Calculated properties

Within r²SCAN, a substitutional copper impurity at the zinc site (Cu_Zn) in BeZnS₂ [I-42d, No. 122] (1 in 8) is found to have a largest single-site spin moment (m_max) of 0.366 μB.
Within r²SCAN, a substitutional niobium impurity at the titanium site (Nb_Ti) in MgTiTa₂O₈ [C2, No. 5] (1 in 4) (remark: doubtful: differences from other cells or methods may come from unequal k-meshes, smearings or other settings) is found to have a largest single-site spin moment (m_max) of 0.480 μB.
Neutral antisite cadmium on the tellurium sublattice (Cd_Te) (site 2 of 7) in Cd₆HgTe₇ [R3m, No. 160] (42-atom cell) was studied in r²SCAN, where its largest single-site spin moment (m_max) equals 0.000 μB.
Within PBEsol+D3(BJ), Bi₆Sb₆O₆AsS₁₁ [Cmm2, No. 35] (remark: doubtful) is found to have a largest single-site spin moment (m_max) of 0.009 μB.
Within GGA-PBEsol, Ba₆Ni₂S₇O [C2, No. 5] is found to have a largest single-site spin moment (m_max) of 1.120 μB.
The (001) surface of NaCuF3 [Pnma] (8.1 Å film) was studied in GGA-PBEsol (remark: doubtful: the cell isn't fully relaxed), where its largest single-site spin moment (m_max) equals 0.694 μB.
Measurements on TbHO2 (P21/m) find an ordered moment of 8.02 μB (for Tb, 4.2 K, neutron powder diffraction). Within GGA-PBEsol, TbHO₂ [P2₁/m, No. 11] is found to have a largest single-site spin moment (m_max) of 5.818 μB.
TiAl2Cl8 [C2/c] was studied in optPBE-vdW, where its largest single-site spin moment (m_max) equals 1.595 μB.
Within r²SCAN, a substitutional magnesium impurity at the aluminum site (Mg_Al) (site 1 of 3) in Al₇NAs₆ [R3, No. 146] (1 in 21) is found to have a largest single-site spin moment (m_max) of 0.055 μB.
Within r²SCAN, a (110) surface slab of K₂CuO₂ (about 11 Å thick (on the ordered crystal's own axes), with Ni for the outermost Cu) is found to have a largest single-site spin moment (m_max) of 1.328 μB.
Within HSE, a substitutional iridium impurity at the tantalum site (Ir_Ta) in B-tantalum(V) oxide (1 in 8) (remark: doubtful: the result may have an error that comes from the set-up or the analysis) is found to have a largest single-site spin moment (m_max) of 0.815 μB.
Within LDA+U, a two-dimensional (2D) nanosheet of InCrS₃ [Cmc2₁, No. 36] (2 layers) is found to have a largest single-site spin moment (m_max) of 3.167 μB.
Within HISS, the (100) surface of Cu₂MnSiS₄ [I-42m, No. 121] (13.2 Å film) is found to have a largest single-site spin moment (m_max) of 4.410 μB.
Pb₁₃SbSn₂S₁₆ [P1, No. 1] was studied in TM (remark: doubtful), where its largest single-site spin moment (m_max) equals 0.018 μB.
copper(II) metasilicate [Pmma, No. 51] was studied in r²SCAN (remark: not the ground state), where its largest single-site spin moment (m_max) equals 0.695 μB.
Within HSE, the (100) surface of BaVAs2O8 [C2/m] (8.2 Å film) is found to have a largest single-site spin moment (m_max) of 0.242 μB.
Within MVS, a substitutional iodine impurity at the tellurium site (I_Te) in Cs₆OTe₂ [P-3, No. 147] (1 in 6) is found to have a largest single-site spin moment (m_max) of 0.009 μB.
The (001) surface of MoSn₂O₆ [P4₂/mnm, No. 136] (4.9 Å film) was studied in r²SCAN (remark: doubtful), where its largest single-site spin moment (m_max) equals 0.149 μB.
Within vdW-DF-C09, AgCuF₆ [R-3, No. 148] (remark: doubtful: a missing or small moment may come from starting with too little spin, or none) is found to have a largest single-site spin moment (m_max) of 0.000 μB.
Within GGA-PBEsol, YFeF6 [C2/m] is found to have a largest single-site spin moment (m_max) of 4.042 μB.
Within DFT-LDA, MnAgCuAl [F-43m] is found to have a largest single-site spin moment (m_max) of 3.335 μB, an E_MAE (easy axis > 0) of 0.000 meV atom⁻¹, a MCA energy density (+ easy axis, − easy plane) of 0.000 MJ/m³ and a μ_orb of the most magnetic element of 0.009 μB.
Mg3Ni5O8 [R-3m] was studied in LDA+U (remark: not the ground state), where its largest single-site spin moment (m_max) equals 1.721 μB.
Cs₂SrMnBr₆ [P-3m1, No. 164] was studied in HSE, where its largest single-site spin moment (m_max) equals 4.675 μB.
Within LDA+U, Na₂AuCoO₄ [Amm2, No. 38] (remark: not the ground state) is found to have a largest single-site spin moment (m_max) of 1.678 μB.